| crystal | symmetry | case | theory | remark | result | experiment |
|---|---|---|---|---|---|---|
| zinc-blende BP | F-43m | - | SevenNet-l3i5 (machine-learned potential) | doubtful: it includes the strain energy of another functional's geometry | heat of formation -0.42 eV per atom | formation enthalpy = -29 kcal/mol, or -0.629 eV/atom (cubic, 295 K, from violet phosphorus) |
| ThSi | P63/mmc, hexagonal | +1.5% uniaxial strain along [0001] | PET-OMat-S (machine-learned potential) | - | cell volume per atom 33.8 Å³ per atom | unstrained ThSi (Pnma): volume = 24.08 Å³/atom (diffraction) |